Calculated properties

| compound | space group | method | result | observed |
|---|---|---|---|---|
| CeThN2Te | I4mm | r²SCAN | ρ_calc 8.21 g cm⁻³; energy relative to competing phases 5 meV atom⁻¹; E_coh 6.29 eV per atom | - |
| Ti(SCN)2Cl2 | P-1, No. 2 | r²SCAN, of the electrons alone | linear birefringence 0.820; n 2.124 | - |
| ordered W0.75Mo0.25C | P-6m2, No. 187 | r²SCAN | volume per atom 10.4 Å³/atom | - |
| TlICl | P4/nmm | r²SCAN+rVV10 | ρ_calc 5.56 g cm⁻³; E_coh 2.47 eV per atom | - |
| Sr2NiIrO6 | C2/m | r²SCAN+U | CBM effective mass 2.42 m0 | - |
| GaTaTe4 | Cmc21, No. 36 | HSE06+D3 | heat of formation -0.34 eV per atom | - |
| V5B3C | Cmcm | a learned potential, quasi-harmonic to first order, on a structure that the potential relaxed and DFT didn't | direction-averaged linear CTE at 300 K (MLIP) 5.7 ×10⁻⁶ K⁻¹; mean linear thermal expansion coefficient from 300 to 1000 K predicted by a machine-learning potential 7.2 ×10⁻⁶ K⁻¹; mean Grüneisen constant at 300 K using a machine-learned force field 1.43; thermal pressure coefficient at 300 K from a machine-learning potential 4.23 MPa/K; axial thermal expansivity along a at T = 300 K using a machine-learned force field 5.6 ×10⁻⁶ K⁻¹; b-axis CTE at 300 K (ML potential) 7.8 ×10⁻⁶ K⁻¹ | - |
| Zn2SbI | I-42d, No. 122 | r²SCAN+rVV10 | ρ_calc 5.19 g cm⁻³; energy relative to competing phases 40 meV atom⁻¹; E_coh 2.14 eV per atom | - |
| CaP2O6 | C2/c | r²SCAN | low-frequency dielectric constant 5.3 | - |
| Sc2H3 | Pn-3m, No. 224 | PBEsol | resistivity of a square wire of width 8 nm at 300 K 59.8 uOhm cm; phonon-limited resistivity–density product at 300 K 110.1 μΩ cm g/cm³ | - |
| InTe | Fm-3m | linear response in r²SCAN | electron-phonon mass enhancement parameter λ at the r2SCAN level 0.79 | electron–phonon coupling constant 0.63 (cubic rocksalt, by McMillan's formula, specific heat with McMillan formula) |
| Ca2MgTl3 | P4/mmm, No. 123 | PBE | heat of formation -0.31 eV per atom | - |
| B2 VTc | - | r²SCAN | phonon-limited resistivity at 300 K along the most conductive direction (r2SCAN) 6.05 uOhm cm; ratio of the largest to the smallest principal resistivity calculated with r2SCAN 1; electron-phonon resistivity at 77 K in the Ziman approximation 0.54 uOhm cm; phonon-limited temperature coefficient of resistivity α (r2SCAN, 300 K) 0.40 % per K; Drude relaxation time at 300 K (r2SCAN) 27.3 fs; unscreened plasma frequency ω_p from the r²SCAN functional 5.44 eV | - |
| LiBa2Mg2Sb3 | P63/mmc, No. 194 | r²SCAN+rVV10 | heat of formation -1.03 eV per atom | - |
| TlBH4 | P4/nmm, No. 129 | r²SCAN | differential Raman cross-section per unit volume of the most intense peak between 1800 and 2800 cm⁻¹ 1032.2 10⁻⁹ per cm and steradian | - |
| RbClO4 | I41/amd, No. 141 | HSE06 | calculated minimum vertical gap between the valence and conduction bands 7.65 eV | - |
| Cu3Te2Se | Pmmn | r²SCAN+rVV10 | optical transmission window width above the lowest-energy plasmon 0.00 eV; hyperbolic bandwidth 0.68 eV; CIE 1976 a,b chroma 7; CIELAB lightness 66; CIELAB red–green component 4; color coordinate b* 6 | - |
| CaZnGa | P63/mmc, No. 194 | PBEsol | total magnetic moment per atom 0.00 μB per atom | - |
| CaPtAl6 | P4/mmm, No. 123 | PBE | total magnetic moment per atom 0.00 μB per atom | - |
| CsClF | I4/mmm | HSE06 | calculated band gap E_g 4.77 eV | - |
| tetragonal TlReO4 | - | r²SCAN+rVV10 | pressure dependence of the mean index of refraction d⟨n⟩/dP 47.68 10⁻³ per GPa; maximum acousto-optical figure of merit n⁶p²/(ρv³) for longitudinal sound waves 128.4 10⁻¹⁵ s³/kg; Brillouin figure (n⁷p²/ρv)_max 1202.9 10⁻⁹ m² s/kg | - |
| Cs3Ag3Sb2 | R-3m, No. 166 | PBE | heat of formation -0.36 eV per atom | - |
| Li2Be2Se3 | R-3m, No. 166 | HSE06+D3 | total magnetic moment per atom 0.00 μB per atom | - |
| Cs2HfCl6 | Fm-3m, No. 225 | DD-r²SCANH with spin-orbit coupling | calculated band gap E_g 7.49 eV | optical gap 5.6 eV (powder, photoluminescence excitation maximum of the intrinsic 375 nm emission) |